Calculated properties

When SiBiTe₃ [P-31m] is calculated with HSE06+D3(BJ), the calculated energy band gap is 0.84 eV. In experiments on SiBiTe3 (R-3), the band gap is 0.25 eV (infrared absorption edge).
We ran DD-RSH-CAM on CuNa₂CsO₂ [Fmmm] and found that its calculated energy band gap is 5.11 eV.
We ran HSE06 on the (010) facet of ZrBa₂Li₂S₅ [C2/m] (8.0 Å thick) and found that its calculated energy band gap is 3.07 eV.
We ran HSE06 on AlHg₂CuTe₄ [Pmn2₁] and found that its calculated energy band gap is 0.97 eV.